rock-salt ScN in Fm-3m, Ga substituting for Sc, 1 in 16 by DFT-PBE -> lattice parameter along the a axis 4.500 Å, average distance from the impurity site to the 6 nearest atoms 2.244 Å, volume change per atom -0.720 %
tantalum niobium molybdenum phosphide TaNbMo2P4 in Amm2, Hf_{Mo} defect (site 1 of 2), 1 in 6 by DFT-PBE (remark: doubtful: it relaxed to a cell whose proportions differ from the given one's by over 8%) -> energy of substitution -1.19 eV
Ta4CP3 in Pm-3m by DFT (LDA) -> ρ 12.00 g/cm3, average distance from each atom to its closest neighbor 2.429 Å, lattice parameter along the a axis 4.859 Å, mean separation ⟨d⟩ between carbon and its 6 closest neighbors 2.429 Å, mean separation ⟨d⟩ between phosphorus and its 6 closest neighbors 2.429 Å
Fe5Ni in Cmmm by DFT-PBEsol -> average volume per atom 10.8 Å³/atom
gallium scandium aluminum nitride GaSc2Al3N6 in Amm2, C_{N} defect (site 4 of 6), 1 in 12 by DFT-PBE -> theoretical widest gap in the density of states around E_F 1.150 eV, theoretical energy gap between occupied and unoccupied states 0.000 eV
Bi6Sb2SeS11, two-dimensional structure by DFT-r2SCAN (remark: doubtful: it includes the strain energy of another functional's geometry) -> enthalpy of mixing from the two-dimensional end members Bi3SbSe6 and Bi3SbS6 of the same structure type 6.339 meV per atom
β-Sn3N4 in P63/m by PET-OMat-S (machine-learned potential) -> elastic constant C44 20.20 GPa, isotropic Poisson ratio (VRH) 0.376, empirical-model Hv 4.478 GPa, polycrystalline longitudinal elastic wave velocity v_l 5.113 km/s, shear sound speed (polycrystalline) 2.280 km/s, Debye temperature (elastic) 297.1 K; vs measured: Sn3N4 (Fd-3m): nanoindentation hardness = 13 GPa (polycrystal, load 0.003 N, nanoindentation)
MoRu2Al in Fm-3m, (110) surface, 8.6 Å film by DFT-PBE (remark: doubtful: it includes the strain energy of another functional's geometry) -> surface energy σ 2.10 J m⁻²
potassium gold sulfide KAuS in Cmcm, (100) surface, 15.7 Å film by HSE06@PBE -> ionization energy 5.03 eV
Rh, (311) slab, about 11 Å thick, with Ru for the outermost Rh by DFT-r2SCAN -> theoretical band-gap energy 0.00 eV
zinc-blende ZnS, As_{S} defect, 1 in 16 by DFT-PBEsol -> lattice parameter along the a axis 5.374 Å, average distance from the impurity site to the 4 nearest atoms 2.372 Å, volume change per atom 0.906 %
Ba6SiGeI4 (010) surface in Fdd2, 10.7 Å film by PW91 -> theoretical minimum direct band gap 0.729 eV
CuPt-type In0.5Al0.5P, Va_{P} (q = 0) defect (next to 3 Al and 1 In), 28-atom cell by DFT-PBEsol -> net spin magnetic moment per cell 0.997 Bohr magnetons, largest local spin magnetic moment μ_spin 0.042 Bohr magnetons
2H-SiC (10-10) surface, 10.7 Å film, hydrogen-capped by DFT-PBE -> EA 2.19 eV
Mg2SnSiO6 in R3, neutral Mg-on-Sn antisite, 40-atom cell by rSCAN -> net spin magnetic moment per cell 2 Bohr magnetons, largest local spin magnetic moment μ_spin 0.221 Bohr magnetons
Co3Ag intermetallic in Pmmn, (100) surface, 6.2 Å film by DFT-PBE -> vacuum work function 4.81 eV
magnesium titanium oxide Mg2Ti3O8 in C2/m by SevenNet-0 (machine-learned potential) -> heat of formation -2.97 eV atom⁻¹
rutile TiO2 (001) surface, 7.4 Å film by HSEsol -> theoretical minimum direct band gap 3.073 eV; vs measured: bulk TiO2 (rutile, P42/mnm): smallest direct gap = 3.2 eV
Ru2FeSn in Fm-3m, (110) surface, 6.5 Å film by DFT-PBE (remark: doubtful: it includes the strain energy of another functional's geometry) -> surface energy σ 1.83 J m⁻²
indium gallium nitride In2GaN3 in Pm, Va_{N} (q = 0) defect (site 4 of 6), 24-atom cell, from the pure elements by DFT-PBEsol -> E_form 2.00 eV
tetragonal YOCl in P4/nmm, Va_{Cl} (q = 0) defect, 24-atom cell by DFT-PBE (remark: doubtful) -> net spin magnetic moment per cell 1 Bohr magnetons
ordered Hf0.5Ti0.5Se2, Zr_{Hf} defect in a sheet, 1 in 6 by DFT-r2SCAN -> lattice parameter along the a axis 3.680 Å, lattice parameter b 6.374 Å, separation of the outermost nuclei along the surface normal 3.114 Å, average distance from the impurity site to the 6 nearest atoms 2.675 Å, areal strain based on area per atom 0.172 %
ordered Sn0.1Si0.9 in R3m, Al_{Sn} defect, 1 in 4 by DFT-r2SCAN -> lattice parameter along the a axis 3.901 Å, c-axis lattice parameter 48.33 Å, average distance from the impurity site to the 4 nearest atoms 2.418 Å, volume change per atom -1.109 %
ordered Si0.5Ge0.25Sn0.25 (11-20) surface in P3m1, 6.2 Å film, hydrogen-capped by DFT (LDA) -> ionization energy 5.21 eV
WSiC2 in P63mc, Va_{C} (q = 0) defect (4-fold site), 32-atom cell, from the pure elements by PET-OMat-S (machine-learned potential) -> E_form 0.30 eV
Zn2Sn2AsP3 in C2 by MACE-MPA-0+D3(BJ) (machine-learned potential) -> heat of formation -0.16 eV atom⁻¹
Ti, (0001) slab, about 12 Å thick, with Ta for the outermost Ti by WC -> vacuum work function 4.98 eV
scandium niobium carbide ScNbC2 in R-3m, Va_{Nb} (q = 0) defect, under -0.5% of biaxial strain in the (0001) plane ({111} on the underlying cubic axes), 28-atom cell, from the pure elements by DFT-PBE -> E_form 9.06 eV
cubic perovskite KMnF3, Cs_{K} defect, 1 in 8 by DFT-PBE -> net spin magnetic moment per cell 0.000 Bohr magnetons, largest local spin magnetic moment μ_spin 4.822 Bohr magnetons
ordered Ge0.375Si0.625 in Amm2, Va_{Ge} (q = 0) defect (site 2 of 2), 32-atom cell, Si-rich by DFT (LDA) -> E_form 2.71 eV
SnGeTi2O8 in Pmmm by DFT-r2SCAN (remark: doubtful: the cell and its end members may not have kept one structure) -> alloy formation enthalpy from the Pmmm parent compounds GeTiO4 and SnTiO4 16.34 meV per atom
Bi2SSeTe in R3m, two-dimensional structure, 3 layers by PET-OMAD-S+D3(BJ) (machine-learned potential) -> energy of cleavage 0.65 J m⁻²